DFT results

Pt3ScGe (space group P4mm) | r2SCAN meta-GGA | volume: 18.1 Å³/atom
tetragonal LaOCl (space group P4/nmm) | r2SCAN meta-GGA | volume: 19.6 Å³/atom; vs lab value: volume 19.46 Å³/atom (diffraction)
Hf3CsTe2(001) (space group P4/mmm), another cut of the same face | r2SCAN+rVV10 | surface energy: 0.65 J/m2
H3OCl (space group R3m) | r2SCAN+rVV10 | volume: 10.8 Å³/atom